Simulation summary

Crystal; Symmetry; Case; experimental value; Method; Result
full-Heusler LiPd2Ge; -; -3% uniaxial strain along [001], other dimensions held; -; GGA-PBEsol; lowest optical phonon frequency at Γ (imaginary shown as negative) 134.8 1/cm
hcp Li; -; -; Li (Im-3m): Poisson's ratio 0.35 (298 K, Hill average of elastic constants measured by nanoindentation), longitudinal speed of sound 5.27 km/s (polycrystal, 295 K, ultrasonic pulse-echo), transverse speed of sound 2.8 km/s; GGA-PBEsol; "second-order elastic constant C33 29.47 GPa; second-order elastic constant C44 6.25 GPa; ω_max(Γ) of the simulation cell 322.4 1/cm; Poisson's ratio (Voigt–Reuss–Hill average) 0.314; longitudinal sound velocity vl (polycrystalline) 6.114 km/s; aggregate shear-wave velocity VS 3.187 km/s"
tetragonal ZnF2; -; at 12 GPa; ZnF2 (P42/mnm) at ambient pressure: band gap 7.0 eV; MS2; computed direct band gap 3.690 eV
ScGaAlN3; P3m1, No. 156; -; -; PW91; electron effective mass m* 0.48 m0